crystal & symmetry & case & theory & remark & result & lab value \\
\hline
Cu2K2STe & Amm2, No. 38 & lattice parameters set to Rb2Cu2STe values & r2SCAN & doubtful & directionally averaged hole effective mass (harmonic mean) 0.604 m_e & - \\
CoHf3Sb2Zr3 & P-62m, No. 189 & - & r2SCAN & - & heat of formation -0.61 eV atom⁻¹ & - \\
C6Al2Cl10N2S4 & P-1 & +1% uniaxial strain along [001] & HSE06+D3 & - & calculated E_gap 1.52 eV & - \\
Hg4Mg2Te7Zn & R3m, No. 160 & - & PET-MAD-S 1.6 (machine-learned potential) & - & single-crystal elastic constant C44 10.47 GPa; ν_H 0.356; longitudinal sound speed in the polycrystalline material 2.963 km/s; polycrystalline transverse sound velocity 1.401 km/s; Θ_D (elastic) 144.9 K & - \\
C2H10BN & P21/c, No. 14 & - & AK13 & doubtful & directionally averaged hole effective mass (harmonic mean) 4.234 m_e & - \\
HgPb3SSe3 & Cm, No. 8 & - & SG4 & - & directionally averaged hole effective mass (harmonic mean) 0.353 m_e & - \\
NbW3SSe7 & Cm & - & r2SCAN+D3(BJ) & - & heat of formation -0.74 eV atom⁻¹ & - \\
Ni2CuSn4 & R-3m & +2% biaxial strain in the (0001) plane & PBEsol & - & electronic DOS in a window of about ±0.2 eV centered on the Fermi energy 0.364 states/eV per atom; energy difference ΔE with respect to the unstrained lattice 7.564 meV/atom; mean in-plane stress σ_∥ (positive = tensile) 3.363 GPa & - \\
Cd4O8SiSn & P2/m, No. 10 & pressure: 1.5 GPa & HSE06@PBE & - & calculated direct band gap 2.313 eV & - \\
GaLiNaS4Sb & P2/m, No. 10 & - & HSE06 & - & calculated direct band gap 1.623 eV; directionally averaged hole effective mass (harmonic mean) 0.509 m_e & - \\
Ga2Lu6N & Fm-3m, No. 225 & - & HSE06 & - & volume 22.4 A^3/atom & - \\
BrCa4ClP2 & I-4, No. 82 & - & MACE-MPA-0 (machine-learned potential) & - & heat of formation -1.42 eV atom⁻¹ & - \\
Li4MnO12P3V & P1, No. 1 & - & SOGGA & - & volume 11.1 A^3/atom & - \\
high-pressure cubic palladium(II) fluoride & - & - & BEEF-vdW & - & volume 13.3 A^3/atom & PdF2 (P42/mnm): volume = 13.64 Å³/atom (diffraction) \\
CdHgTe4Zn2 & I-4, No. 82 & - & HSE06 & - & effective mass of electrons 0.09 m_e & - \\
B2 RhGa & Pm-3m & - & PBEsol & - & electronic DOS in a window of about ±0.2 eV centered on the Fermi energy 0.422 states/eV per atom; Fermi-surface average of v_F 4.414 10⁵ m/s & - \\
Au4In & Imma & on the lattice of Pt4In & TASK & - & calculated E_gap 0.00 eV & - \\
monoclinic AlNbO4 & C2/m & -1.6% uniaxial strain along [010] & r2SCAN & - & maximum first-shell bond length around aluminum 1.976 Å; avg. transverse strain ε_T 0.442 % & - \\
NbReSe4 & - & free-standing 2D crystal & r2SCAN & - & average nearest-neighbor distance ⟨d_NN⟩ 2.529 Å; height difference Δz between the highest and lowest atoms 3.388 Å; cell length a 3.344 Å; unit-cell edge length b 5.788 Å; average distance from the Nb site to its 6 nearest neighbors 2.576 Å & - \\
Na2O4PbSn & P-6m2, No. 187 & - & MACE-MPA-0 (machine-learned potential) & - & volume 16.2 A^3/atom & - \\
F6SnSr & R-3m, No. 166 & - & LDA & doubtful: the cell is unstable against strain in DFT & compression modulus 94 GPa & - \\
GePdTi & Pnma, No. 62 & (100) plane strained biaxially by -1% & PBEsol & - & reflectivity at 589 nm 54.92 %; real part of the complex refractive index at 589 nm 3.334; extinction coefficient κ (λ = 589 nm) 3.286; real part of the complex refractive index at 193 nm 1.585; extinction coefficient κ (λ = 193 nm) 2.042 & - \\
ordered Sn0.625Ge0.375O & I4mm, No. 107 & lattice parameters set to Pb5Ge3O8 values & HSE06 & - & calculated direct band gap 1.785 eV; median energy of optical transitions 5.447 eV & - \\
FeNiPd2 & P4/mmm, No. 123 & (001) plane strained biaxially by +1% & MACE-MPA-0 (machine-learned potential) & - & energy difference ΔE with respect to the unstrained lattice 1.565 meV/atom; mean in-plane stress σ_∥ (positive = tensile) 1.798 GPa & - \\